Computed values

crystal  space group  case  theory  remark  result  lab value
AgNbMoO6  #2  -  DFT (r2SCAN)  -  volume 14 Å³ per atom  -
KNa2BP2  I4/mmm  -  DD-RSH-CAM  -  calculated band gap 3.2 eV  -
W(PO4)N  #99  -  DFT (r2SCAN)  -  volume 12 Å³ per atom  -
1H-CaAlSi  -  -  DFT (r2SCAN)  -  density 2.37 g/cm³; energy above competing phases -6 meV/atom; states at Fermi level 0.32 per eV per atom  -
bismuth thiobromide (BiSBr)  #62  -  HSE06+D3  -  energy of formation -0.6 eV per atom  formation enthalpy = -168.2 kJ/mol (powder, 298 K, decomposition pressure measurements)
Mg3Sn  #194  -  phonons alone in PBEsol, at 300 K  -  mean free path of electrons at 300 K 7.3 nm  -
Ti2CH3  #164  -  DFT (r2SCAN)  -  calculated band gap 0.0 eV  -
L12 lanthanum tristannide  #221  -  DFT (r2SCAN)  -  density 7.42 g/cm³; states at Fermi level 0.66 per eV per atom  -
LiSrBiSe3  Imm2  -  r²SCAN+rVV10  -  lowest optical vibration -81 cm⁻¹; highest vibration at Γ, with the longitudinal shift 255 cm⁻¹  -
β-antimony(III) bromide  -  -  r²SCAN+D3  -  density-of-states mass of the electrons 2.516 mₑ; electron mass in the lightest direction 0.645 mₑ; electron mass in the heaviest direction 1.793 mₑ; electrons' distance to the next band at their edge 0.46 eV; density-of-states mass of the holes 3.208 mₑ; hole mass in the lightest direction 1.448 mₑ  -
thortveitite-type dicalcium diarsenate  -  -  G0W0 from r²SCAN  -  calculated band gap by G0W0 to which the spectrum is moved 6.98 eV; calculated band gap by G0W0 6.98 eV  -
Ba4Bi3  #220  -  PBEsol, Reuss's bound at 300 K  -  Reuss bulk modulus at 300 K by PBEsol 25.7 GPa  -
tetragonal bismuth(III) oxyiodide  #129  -  DFT (r2SCAN)  -  electronic permittivity 6.99  -
LiAgI2  #26  -  DFT (r2SCAN)  -  electronic permittivity by r2SCAN 3.79  -
calcium wolframate (CaWO4)  #13  -  hybrid DFT (HSE06)  -  calculated least direct gap 5.14 eV  -
Sc3AlO  Pm-3m  -  r²SCAN+rVV10  -  bulk modulus 112 GPa; shear modulus 72 GPa; Young's modulus 178 GPa  -
AgMgAlCl6  #149  -  r²SCAN+rVV10, averaged at 300 K  -  mean hole mass 3.14 mₑ  -
W4P4Se5S6  #143  -  r²SCAN+rVV10  -  volume 24 Å³ per atom  -
HoAl2  #227  -  phonons alone in r²SCAN, at 300 K  -  mean free path of electrons at 300 K in r2SCAN 6.3 nm  -
Zr7Mo  Im-3m  -  DFT-PBE  -  energy of formation 0.1 eV per atom  -
Ga8P6Se2S  C2221  -  DFT (r2SCAN)  -  electronic permittivity by r2SCAN 8.34  -
Al3Si5P2  #119  -  DFT (r2SCAN)  -  net moment 0.0 μB per atom  -
LuSBr  #59  -  r²SCAN+D4  -  lowest optical vibration at Γ 55 cm⁻¹; highest vibration at Γ, with the longitudinal shift 346 cm⁻¹  -
SrPd2Al2  #139  -  isotropic Eliashberg theory in PBEsol  -  superconducting temperature by isotropic Eliashberg theory 0.5 K  -
UTc3C  Pm-3m  wavelength: 633, thickness: 10  PBEsol, for the best-conducting or the mean polarisation  above a zero of ε1 at 0.40 eV that is too damped to count  energy of the lowest plasmon for the best-conducting or the mean polarisation 12.59 eV  -
LiMgSn4  #123  -  DFT (r2SCAN)  -  share of sunlight that a flat surface absorbs 17 %; transmittance of daylight through a film 10 nm thick 14 %  -
Nb3TeI7  P3m1  -  r²SCAN+rVV10  -  density 6.07 g/cm³; energy above competing phases -40 meV/atom; cohesive energy 3.67 eV/atom  -
Rb2Pd3Se4  Fmmm  -  r²SCAN+rVV10  -  volume 26 Å³ per atom  -
RbAu3Se2  #164  -  DFT (r2SCAN)  -  energy of formation -0.5 eV per atom  -
rubidium iodate (RbIO3)  #9  -  DFT (r2SCAN)  -  energy of formation -0.9 eV per atom  -
Tl4CdI6  P4/mnc  -  r²SCAN+rVV10  -  density 6.99 g/cm³; energy above competing phases -13 meV/atom; cohesive energy 2.51 eV/atom  -
RbVCl6  #148  -  r²SCAN+rVV10  -  lowest optical vibration 59 cm⁻¹; highest vibration at Γ, with the longitudinal shift 387 cm⁻¹; frequency of Rb in step with its own copies 66 cm⁻¹  -